First-principles data

L12 FePd₃(311) surface, 6.9 Å thick layer | PBEsol | net magnetic moment μ: 1.1 μ_B/atom
Fe₉PtPd₂ (space group P3̄m1, No. 164) | r2SCAN | net magnetic moment μ: 2.3 μ_B/atom
HfTiFeIr(110) surface (space group F4̄3m, No. 216), 8.8 Å thick layer | r2SCAN (remark: doubtful) | net magnetic moment μ: 0.1 μ_B/atom
MnSbTe(001) surface (space group P2₁/c, No. 14), 5.9 Å thick layer | BEEF-vdW | net magnetic moment μ: 0.8 μ_B/atom
KMnF₃, (100) thin film, ca. 9 Å thick, outermost fluorine exchanged for chlorine | PBEsol | net magnetic moment μ: 1.0 μ_B/atom
TiV₃Mo₈ (space group P4̄m2, No. 115) | vdW-DF | net magnetic moment μ: 0.1 μ_B/atom
β-RbCrCl₃(100) surface (space group C2/m, No. 12), 6.0 Å thick layer | SOGGA (remark: not the ground state) | net magnetic moment μ: 0.8 μ_B/atom
Ru₃Ir₂Co(101̄0) surface (space group P3̄m1, No. 164), 9.2 Å thick layer | LDA | net magnetic moment μ: 0.3 μ_B/atom
MgMn₂F₆(0001) surface (space group R3̄, No. 148), 15.2 Å thick layer | r2SCAN+rVV10 | net magnetic moment μ: 1.1 μ_B/atom
Fe₅Ni₆Ge, (001) thin film, thickness ≈ 10 Å, indices referred to the ordered cell | HSE06 | net magnetic moment μ: 1.6 μ_B/atom
MnRh₂Al(110) surface (space group Fm3̄m, No. 225), 4.2 Å thick layer | optB86b-vdW | net magnetic moment μ: 1.1 μ_B/atom
Ag₁₄MnAu (space group P1̄, No. 2) | r2SCAN | net magnetic moment μ: 0.3 μ_B/atom
FrMnBr3 (space group P63/mmc) | HSE12s (remark: not the ground state) | net magnetic moment μ: 1.0 μ_B/atom
NaCl-type PuSb | PBEsol | net magnetic moment μ: 2.5 μ_B/atom [experiment: saturation moment per atom = 0.34 μB (single crystal, 5 K, SQUID magnetization)]
BaIrPtO₆(112̄0) surface (space group P312, No. 149), 7.9 Å thick layer | PBEsol | net magnetic moment μ: 0.0 μ_B/atom
Cs₄IrS₃O (space group P1, No. 1) | PBEsol (remark: not the ground state) | net magnetic moment μ: 0.3 μ_B/atom
Mn₂Ga₂Sn, (0001) thin film, ca. 15 Å thick, in the ordered crystal's own setting, outermost Ga sites occupied by Pb | PBEsol | net magnetic moment μ: 1.0 μ_B/atom
PuNiC₂(010) surface (space group Amm2, No. 38), 4.5 Å thick layer | rVV10 | net magnetic moment μ: 1.4 μ_B/atom
Rb2MoWBr12 (space group R-3m) | HSE06 | net magnetic moment μ: 0.1 μ_B/atom
Nb₅Fe (space group C2/m, No. 12) | HSE06 | net magnetic moment μ: 0.1 μ_B/atom
ScInCrF₆(100) surface (space group C2, No. 5), 11.6 Å thick layer | TASK | net magnetic moment μ: 0.4 μ_B/atom
ScTiCo2 (space group Fm-3m), (110) surface, 4.3 Å film | r2SCAN (remark: doubtful) | net magnetic moment μ: 0.1 μ_B/atom
CoNiCuAl (space group F-43m), (110) surface, 4.0 Å film | r2SCAN | net magnetic moment μ: 0.4 μ_B/atom
MnIrCl6 (space group C2), sheet, 1 layer | LDA | net magnetic moment μ: 0.5 μ_B/atom